First-principles data

Crystal & Space group & Theory & Result & experiment \\
\hline
SnCuPt$_2$ & I4/mmm & r2SCAN & width of the energy range where the principal components of Re ε differ in sign 0.00 eV; absorptive part ε$_2$ of the interband dielectric function averaged from 800 to 2500 nm 13 & - \\
Ga$_3$Pt$_2$Pd$_5$ & C2/m & r2SCAN & enthalpy of formation -0.59 eV/atom & - \\
BiSnPd$_2$ & Pmmn & r2SCAN & lightness in the CIE L*a*b* color space 86; color coordinate a* 0.00; CIE b* 7; C* 7 & - \\
BiAu$_3$Mg$_4$ & R$\bar{3}$m & r2SCAN & Fermi-level density of states g(E$_F$) in the presence of SOC 0.28 per eV per atom & - \\
InPt$_2$Mg & P4/mmm & r2SCAN & enthalpy of formation -0.75 eV/atom & - \\
SnK$_2$Cl$_4$F$_2$ & C2/m & r2SCAN+rVV10 & V$_{zz}$(F) 11.5 ×10²¹ V/m²; EFG asymmetry parameter η at the F site 0.06 & - \\
HoGdLi$_2$F$_8$ & I$\bar{4}$ & r2SCAN & site-projected moment m(Gd), neglecting Ho-4f moments 6.87 μB & - \\
SrMg2ZnSn & I4mm & r2SCAN & Sr 4d PDOS at E$_F$ (states/eV/Sr atom) 0.42; Zn 3d PDOS at E$_F$ (states/eV/Zn atom) 0.005; Sn 5s PDOS at E$_F$ (states/eV/Sn atom) 0.021; Sn 5p PDOS at E$_F$ (states/eV/Sn atom) 0.40 & - \\
Ta$_4$CaO$_{11}$ & P6$_3$22 & HSE06 & calculated band gap 5.15 eV & band gap 4.4 eV (powder) \\
SnCuGd & P6$_3$mc & r2SCAN & ρλ along the worst axis 144 ×10⁻¹⁶ Ω m² & - \\
C$_{15}$H$_{19}$N & P$\bar{1}$ & r2SCAN+rVV10 & average C Bader charge 0.05 e; average H Bader charge 0.02 e; average N Bader charge -1.06 e & - \\
FeNb4Te4 & Pbam & r2SCAN+rVV10 & Fermi-level density of states g(E$_F$) in the presence of SOC 0.47 per eV per atom & - \\
C$_{14}$H$_6$Cl$_2$F$_4$N$_6$ & P2$_1$/c & r2SCAN+rVV10 & calculated min. direct gap 2.03 eV & - \\
Al$_2$AgY & R$\bar{3}$m & r2SCAN & imaginary part of the dielectric constant due to interband transitions at 3 eV 15; imaginary part of the dielectric constant due to interband transitions at 5 eV 6.7 & - \\
W$_4$LuNa$_5$O$_{16}$ & I4$_1$/a & r2SCAN & electron DOS effective mass 3.9 m0; conduction-band effective DOS at room temperature 1.9e+20 cm⁻³; energy separation between the two lowest conduction bands 0.06 eV; effective mass of a hole (m*$_h$) 13 m0; valence band DOS mass 13 m0; effective density of states for holes at room temperature 1.1e+21 cm⁻³ & - \\
Sr3Ca3As4P2 & P-62m & GW (G₀W₀@r2SCAN) & calculated min. direct gap 2.01 eV; quasiparticle residue at the top of the valence band 0.77; quasi-particle pole strength at the conduction band bottom 0.78; calculated fundamental gap including spin–orbit effects 1.05 eV; calculated E$_g$^dir (with SOC) 1.95 eV & - \\
K$_3$Na$_3$Nb$_8$O$_{35}$P$_5$ & R32 & HSE06 & calculated band gap 0.36 eV & - \\
PaNa$_4$F$_{10}$ & P4/m & r2SCAN & E_above_hull 20 meV per atom; cohesive energy 4.56 eV/atom; density 4.25 g/cm3; DFT+SOC formation energy -3.273 eV/atom & - \\
Cu$_5$Pd$_2$Si & Pbam & r2SCAN & Pd–Si nearest-neighbor distance 2.41 Å; closest Cu–Cu contact distance 2.54 Å & - \\
Ru$_2$Si & Pnma & HSE06 & calculated band gap 0.00 eV & - \\
NiV$_6$Ge & Pm$\bar{3}$ & r2SCAN & V$_{zz}$(V) -2.64 ×10²¹ V/m²; EFG asymmetry parameter η at the V site 0.87; unsigned quadrupole coupling constant (QCC) of V 3.32 MHz; highest V NQR frequency 0.654 MHz; V$_{zz}$(Ni) 0.00 ×10²¹ V/m²; V$_{zz}$(Ge) 0.00 ×10²¹ V/m² & - \\
Al$_7$Rh$_2$Mg$_3$ & C2/c & r2SCAN & V$_{zz}$(Rh) -1.61 ×10²¹ V/m²; EFG asymmetry parameter η at the Rh site 0.65 & - \\
BaCa3Si10O6N12 & P1 & r2SCAN & ΔE(VB1–VB2) 0.37 eV & - \\
NiLaSb & I4$_1$md & r2SCAN & V$_{zz}$(La) -3.07 ×10²¹ V/m²; EFG asymmetry parameter η at the La site 0.45; unsigned quadrupole coupling constant (QCC) of La 15.3 MHz; highest La NQR frequency 3.21 MHz; V$_{zz}$(Ni) 6.72 ×10²¹ V/m²; EFG asymmetry parameter η at the Ni site 0.13 & - \\
Ru2HfGa & P4/mmm & r2SCAN & V$_{zz}$(Ru) -4.35 ×10²¹ V/m²; EFG asymmetry parameter η at the Ru site 0.00; unsigned quadrupole coupling constant (QCC) of Ru 48.4 MHz; highest Ru NQR frequency 14.5 MHz; V$_{zz}$(Hf) 4.22 ×10²¹ V/m²; EFG asymmetry parameter η at the Hf site 0.00 & - \\
Ni$_3$CrP$_4$ & Pm & r2SCAN & largest magnetic moment from the spin density integrated over an atomic sphere 1.24 μB & - \\
AlZnFe$_{14}$ & P4/mmm & r2SCAN & elastic constant C$_{11}$ 190 GPa; elastic constant C$_{12}$ 168 GPa; elastic constant C$_{13}$ 133 GPa; elastic constant C$_{33}$ 220 GPa; elastic constant C$_{44}$ 104 GPa; elastic constant C$_{66}$ 111 GPa & - \\
cubic FeAgCs$_2$Cl$_6$ & - & r2SCAN+U+rVV10 & average spin moment per Fe atom including induced moments 5 μB & - \\
pyrite-type CuSe$_2$ & - & r2SCAN & number of 3d electrons per copper atom in filled states 9.6; normalized first moment of the occupied Cu 3d projected density of states about E$_F$ -2.71 eV; number of 4p electrons per selenium atom in filled states 4.4; normalized first moment of the occupied Se 4p projected density of states about E$_F$ -3.82 eV & - \\
C16H14N2OS2 & C2 & r2SCAN+rVV10 & E_above_hull 270 meV per atom; cohesive energy 4.97 eV/atom; density 1.36 g/cm3 & - \\
Sc$_3$C$_2$Sb & P6$_3$/mmc & r2SCAN & DOS(E$_F$) 0.53 per eV per atom & - \\
SnSr$_2$O$_4$ & Pbam & r2SCAN & Sn–O nearest-neighbor distance 2.02 Å; Sr–O nearest-neighbor distance 2.49 Å & - \\